Ga3AlP3N in Amm2 by GFN1-xTB (tight binding) → Voigt–Reuss–Hill shear modulus 36.14 GPa, Young's modulus E in the Hill approximation 92.75 GPa, Poisson's ratio (Hill) 0.283, empirically estimated Vickers hardness 5.457 GPa, longitudinal sound velocity v_l (polycrystalline) 5.782 km/s, transverse acoustic velocity v_T in polycrystalline form 3.179 km/s
PtN2O2 in R-3m by MACE-MPA-0+D3(BJ) (machine-learned potential) → cell volume per atom 14.7 Å³ per atom
Ba2Au2SnSbGe4 in Amm2 by DFT-PBEsol → softest optical mode frequency at q = 0 (negative if unstable) 51.56 cm^-1
chalcopyrite copper indium disulfide in I-42d, -2% biaxial strain in the (100) plane by DFT-r2SCAN (remark: without LO-TO splitting) → highest Γ-point phonon frequency 325 cm^-1 [expt.: unstrained CuInS2 (I-42d): highest zone-centre phonon 328 cm⁻¹ (infrared spectroscopy)]
Rb2Li2ZnCdSe4 in C222 by SCAN+rVV10 → directionally averaged hole effective mass (harmonic mean) 0.686 m₀
BaCdCu2Zn in I-4m2 by DFT-r2SCAN (remark: without LO-TO splitting) → highest Γ-point phonon frequency 154 cm^-1
Ag2Ga2SSe3 in C2 by HISS → theoretical energy gap 2.15 eV
wurtzite cadmium(II) sulfide, +3% biaxial strain in the (0001) plane by DFT-r2SCAN → E_strained − E_unstrained 12.18 meV per atom, average in-plane stress (σ_xx + σ_yy)/2 (tensile > 0) 2.640 GPa
ScIn2N3 in P-3m1, -2.25% biaxial strain in the (0001) plane by r2SCAN+rVV10 → cell volume per atom 11.8 Å³ per atom
Y2In2Se5S in Cm by r2SCAN+D3(BJ) → unit cell dimension a 20.46 Å, unit-cell edge length b 4.115 Å, unit cell dimension c 7.123 Å, crystallographic density D_x 4.927 g/cm³, mean nearest-neighbour distance 2.636 Å, lattice angle β of the conventional cell 110.3 deg
Nb5Si in Cmmm by DFT-HSE06 → near-Fermi-level density of states (DOS, window half-width ≈ 0.2 eV) 0.515 states/eV per atom
Ga2In2Te5Se in Cm by DFT (LDA) (remark: doubtful: it includes the strain energy of another functional's geometry) → ΔE_f -0.26 eV/atom
MgCd5S2Te4 in P3m1 by GW (G0W0@r2SCAN) → theoretical energy gap 1.19 eV
Sr2ScNbO6 in Fm-3m by vdW-DF2 → theoretical minimum direct energy gap 2.721 eV
digold sulfide (Au2S) in Pn-3m, at 1 GPa by DFT-HSE06 → cell volume per atom 24.5 Å³ per atom [expt.: Au2S (Pn-3m) at ambient pressure: volume 21.09 Å³/atom (diffraction)]
BaLa2Se3 in P-3m1 by DFT-PBEsol → ρλ perpendicular to the c-axis 21.14 10⁻¹⁶ Ω m², ρλ figure of merit for c-axis transport 39.48 10⁻¹⁶ Ω m², Poisson's ratio (Hill) 0.283, longitudinal sound velocity v_l (polycrystalline) 4.130 km/s, transverse acoustic velocity v_T in polycrystalline form 2.270 km/s, θ_D from elastic constants 244.1 K